gahnite (zinc aluminate), (110) plane strained biaxially by -1% by r2SCAN+D3(BJ)-ATM => mean atomic volume 9.2 Å³ per atom [measured: unstrained ZnAl2O4 (Fd-3m): volume = 9.46 Å³/atom (diffraction)]
monoclinic ordered Mg₀.₆Zn₀.₂Cd₀.₂ in Cm, monoclinic by PET-MAD-S 1.6 (machine-learned potential) => mean atomic volume 20.7 Å³ per atom
monoclinic HfSiGe₂O₈ in P2/m, monoclinic by r2SCAN => mass per unit volume 6.847 g/cm³, nearest-neighbor distance averaged over all atoms 1.866 Å, lattice parameter along the a axis 4.436 Å, b lattice parameter 2.915 Å, unit-cell edge length c 8.999 Å, angle between the a and c axes of the conventional cell 90.25 deg
Sn4CdTe5 in I4/m by PBEsol => heat of formation -0.28 eV atom⁻¹
bismuthinite (Bi2S3) in Pnma by PET-OMAD-S+D3(BJ) (machine-learned potential) => mean atomic volume 22.9 Å³ per atom [measured: volume = 25.36 Å³/atom (diffraction)]
half-Heusler LaPdBi by r2SCAN => mean atomic volume 27.7 Å³ per atom
monoclinic CaPS₂Br in C2/m, monoclinic by HSE06+D3(BJ) => computed band gap 1.22 eV
orthorhombic ordered Hf₀.₂₅Ti₀.₇₅N in Pmmm, orthorhombic by PBEsol => θ_D from elastic constants 744.7 K
trigonal HfMo₃C₂N₂ in P3m1, trigonal by SCAN => DOS within ~0.2 eV of E_F 0.344 states/eV per atom
tetragonal LiCo₂P₂ in I4/mmm, tetragonal by PBEsol => DOS within ~0.2 eV of E_F 0.547 states/eV per atom, modulus of rigidity (Hill average) 72.88 GPa, modulus of elasticity (Hill average) 188.0 GPa, elastic modulus C11 252.2 GPa, elastic modulus C12 89.30 GPa, elastic modulus C13 95.89 GPa
trigonal TaWSe₂Te₂ in P3m1, trigonal by rVV10 => mean atomic volume 24.8 Å³ per atom
tetragonal Ba₃In₂O₆ in I4/mmm, tetragonal, (110) plane strained biaxially by +2% by PBEsol => frequency of the lowest Γ-point optical mode (negative values denote imaginary frequencies) 41.85 1/cm, mean electronic dielectric constant ε_∞ 4.786, zero-frequency electronic refractive index (directional average) 2.188
trigonal Ti₃Ta₃Al₂C₄ in P3m1, trigonal by GAM => heat of formation -0.33 eV atom⁻¹
tetragonal Ti₄RuPd in P4/mmm, tetragonal, (001) plane strained biaxially by -2% by r2SCAN => energy difference ΔE with respect to the unstrained lattice 11.00 meV per atom, ⟨σ_∥⟩ (tension positive) -5.231 GPa
trigonal BaLaAg₂Sn₂ in P3̄m1, trigonal by PBEsol => room-temperature resistivity 45.9 μΩ cm
orthorhombic V₃Au₅ in Amm2, orthorhombic, using the V₃Ir₅ cell parameters by r2SCAN (remark: doubtful) => nearest-neighbor distance averaged over all atoms 2.648 Å, mean Au-site bond distance (CN = 12) 2.690 Å